Calculated properties

Q: What does r²SCAN give for monoclinic Zr2Ta3Ge4 in P21/c, no. 14?
A: The E_f is -0.68 eV per atom.

Task: estimate the r2SCAN shifted to the HSE06 gap result for YWN3 in C2/m.
Answer: refractive index at 589 nm in a direction 27° from the a axis 2.63, refractive index for 589 nm light polarised parallel to the b-axis 3.20 and refractive index n for 589 nm light polarised at 24° to the c axis 3.27

Task: estimate the r²SCAN result for monoclinic ScMnC in C2/m, no. 12.
Answer: DOS at the Fermi level 0.44 per eV per atom

Task: estimate the r2SCAN+rVV10 result for orthorhombic vanadium dioxyfluoride in Pnma, no. 62.
Answer: calculated bandgap 2.75 eV

Task: estimate the r²SCAN result for monoclinic barium metaniobate in C2/m, no. 12.
Answer: calculated bandgap 3.94 eV
As measured, BaNb2O6 (C2221) has a band gap of 3.84 eV (powder, diffuse reflectance).

Q: What does r²SCAN give for CsAs4F13 in I-4?
A: The elastic tensor component C11 is 21.5 GPa, the elastic tensor component C12 is 9.8 GPa, the elastic tensor component C13 is 12.8 GPa, the elastic tensor component C33 is 30.8 GPa, the elastic tensor component C44 is 8.5 GPa and the elastic tensor component C66 is 5.6 GPa.

Task: estimate the r²SCAN result for hexagonal ZrPtAl in P-62m, no. 189.
Answer: Al quadrupolar coupling constant CQ (absolute value) 2.09 MHz and highest ν_NQR(Al) 0.581 MHz

Q: What does r²SCAN give for monoclinic Ba2Pt6InGe in C2/m, no. 12?
A: The incompressibility is 95 GPa.

Q: What does r2SCAN+rVV10 shifted to the HSE06 gap give for rhombohedral Cu2TcI6 in R-3, no. 148?
A: The calculated onset energy in excess of the band gap Eg is 0.10 eV, the direct absorption edge (α = 10 μm⁻¹) is 1.42 eV, the α_direct at λ = 589 nm is 24 per μm and the ideal solar cell efficiency η (thickness L = 0.5 μm, direct absorption) is 29.8 %.

Q: What does r2SCAN+rVV10 give for trigonal TlPbErCl6 in P-31c, no. 163?
A: The density-of-states mass of conduction electrons is 1.5 m_e, the NC (300 K) is 4.4e+19 per cm³, the gap to the next-higher conduction band is 0.00 eV, the mh is 1.4 m_e, the hole DOS effective mass is 1.4 m_e and the effective density of states in the valence band at 300 K is 4.1e+19 per cm³.

Q: What does r²SCAN give for KNO in C2/m?
A: The N quadrupolar coupling constant CQ (absolute value) is 4.11 MHz, the highest ν_NQR(N) is 3.61 MHz, the electric field gradient Vzz at O is 22.2 ×10²¹ V/m², the oxygen electric field gradient (EFG) asymmetry parameter is 0.39, the O quadrupolar coupling constant CQ (absolute value) is 13.7 MHz and the highest ν_NQR(O) is 4.00 MHz.

Q: What does r2SCAN+rVV10 give for tetragonal In4Se in I4/m, no. 87?
A: The PDOS(EF) of indium 5s orbitals per eV per atom of In is 0.10, the PDOS(EF) of indium 5p orbitals per eV per atom of In is 0.29 and the PDOS(EF) of selenium 4p orbitals per eV per atom of Se is 0.21.

Q: What does r2SCAN+rVV10 give for tetragonal HgInGaSe4 in I-4, no. 82?
A: The energy offset between the first and second valence bands is 0.00 eV.

Task: estimate the r²SCAN result for trigonal Ce2N2S in P-3m1, no. 164.
Answer: density-of-states mass of conduction electrons 5.1 m_e, NC (300 K) 2.9e+20 per cm³, gap to the next-higher conduction band 0.17 eV, mh 1.4 m_e, hole DOS effective mass 4.0 m_e and effective density of states in the valence band at 300 K 2e+20 per cm³

Q: What does r²SCAN give for kurgantaite SrCaB5O9Cl·H2O?
A: The mean Bader charge on strontium atoms is 1.70 e, the mean Bader charge on calcium atoms is 1.67 e, the mean Bader charge on hydrogen atoms is 0.62 e, the mean Bader charge on boron atoms is 2.43 e, the mean Bader charge on oxygen atoms is -1.60 e and the mean Bader charge on chlorine atoms is -0.80 e.

Q: What does HSE06 give for FeNbF6 in P-1?
A: The calculated minimum direct band gap is 2.32 eV.